Simulation summary

modified Tersoff (force field) run on hexagonal diamond Si in P63/mmc, #194, -2.25% biaxial strain parallel to (0001) finished: E_strain = 14.90 meV/atom, avg. in-plane stress (+ = tension) = -5.455 GPa
DFT-PBE run on InGaAl8Sb10 in Cm finished: V/N = 30.8 Å³/atom
DFT-PBEsol run on hexagonal La2Ni2I in P-6m2, #187, -1.5% biaxial strain parallel to (11-20) finished: D(E) averaged from about 0.2 eV below to about 0.2 eV above E_F = 0.935 states/eV per atom, E_strain = 2.510 meV/atom
BLYP+D3(BJ) run on trigonal ordered Mg0.5Cd0.25Zn0.25Se in P3m1, #156 finished: V/N = 25.8 Å³/atom
PET-OMat-S (machine-learned potential) run on hexagonal Na6SiTe in P-6m2, #187 finished: Hill shear modulus = 7.12 GPa, VRH-averaged elastic modulus E = 18.67 GPa, elastic stiffness c11 = 28.81 GPa, elastic stiffness c12 = 17.92 GPa, elastic stiffness c13 = 5.56 GPa, elastic stiffness c33 = 33.36 GPa
DFT-PBEsol run on trigonal BeZnSeTe in P3m1, #156 finished: formation energy from the elements = -0.44 eV/atom
DFT-PBE run on monoclinic ordered WS1.25Se0.75 in Cm, #8 (remark: doubtful: it includes the strain energy of another functional's geometry) finished: formation energy from the elements = -0.78 eV/atom
DFT-PBEsol run on tetragonal YRu2P2 in I4/mmm, #139, [001] axis strained uniaxially by +1% finished: D(E) averaged from about 0.2 eV below to about 0.2 eV above E_F = 0.370 states/eV per atom, E_strain = 0.999 meV/atom, applied uniaxial stress (σ > 0 for tension) = 2.170 GPa
TPSS run on hexagonal MoRu in P-6m2, #187, +1.6% biaxial strain parallel to (0001) finished: calculated energy gap = 0.00 eV; vs measured: unstrained Mo0.5Ru0.5 (alloy): band gap 0 eV (a metal, no gap)
r2SCAN+rVV10 run on RuCo2NiSi8 in Cm finished: D(E) averaged from about 0.4 eV below to about 0.4 eV above E_F = 0.328 states/eV per atom
DFT-PBEsol run on orthorhombic Ti2CN in Cmmm, #65 finished: V/N = 9.6 Å³/atom
DFT-PBEsol run on monoclinic ordered Mg0.5Cd0.25Zn0.25S in Pm, #6, +2.25% equibiaxial strain in (010), other strain components zero finished: average nearest-neighbor distance = 2.428 Å, minimum distance from Zn to its nearest neighbors = 2.374 Å, distance from Zn to its farthest first-shell neighbor = 2.401 Å
DFT-PBEsol run on monoclinic Y2HfGeO7 in Cm, #8 finished: calculated energy gap = 4.29 eV
DFT-r2SCAN run on cubic Hf3GeO8 in Pm-3m, #221, in the Hf3ZrO8 lattice finished: average nearest-neighbor distance = 2.164 Å, average of the 8 shortest interatomic distances from the Ge site = 2.154 Å
DFT (LDA) run on GeSi7 in R3m, -3% biaxial strain in the (0001) plane finished: avg. in-plane stress (+ = tension) = -7.154 GPa
DFT-r2SCAN run on tetragonal LaSi2TaO8 in I-4m2, #119, at a pressure of 2.5 GPa (remark: without LO-TO splitting) finished: top zone-centre optical mode = 1068 cm^-1
DFT-PBE run on tetragonal Sr2TiSnO6 in I4/m, #87, [110] axis strained uniaxially by +1% finished: V/N = 13.0 Å³/atom
DFT-PBEsol run on MgI2, 2D form, +0.8% in-plane uniaxial strain perpendicular to the shortest lattice vector finished: electron affinity χ = 2.81 eV
DFT (LDA) run on hexagonal YSb2 in P6/mmm, #191 (remark: doubtful) finished: D(E) averaged from about 0.2 eV below to about 0.2 eV above E_F = 0.763 states/eV per atom, ⟨v_F⟩ = 5.850 10⁵ m/s
GFN1-xTB (tight binding) run on monoclinic C3Si5 in Pm, #6 finished: V/N = 13.6 Å³/atom
PBE+D3(BJ) run on monoclinic TiS3 in P21/m, #11 finished: cell length a = 4.898 Å, cell length b = 3.375 Å, unit-cell edge length c = 8.667 Å, mass density = 3.366 g/cm3, average nearest-neighbor distance = 2.247 Å, conventional unit-cell parameter β = 97.17 °; vs measured: a = 4.968, b = 3.401, c = 8.81 Å (295 K, powder X-ray diffraction, on the paper's own axes), density 3.25 g/cm³ (x-ray)
DFT (LDA) run on trigonal ordered WS1.75Se0.25 in P3m1, #156 finished: calculated energy gap = 0.67 eV
DFT (LDA) run on tetragonal V3Fe3Co2 in P-4m2, #115, -0.5% biaxial strain parallel to (001) finished: magnetic moment per atom = 0.94 μB per atom
DFT-r2SCAN run on orthorhombic CsNbWO6 in Imma, #74, +1.5% biaxial strain parallel to (100) finished: V/N = 16.0 Å³/atom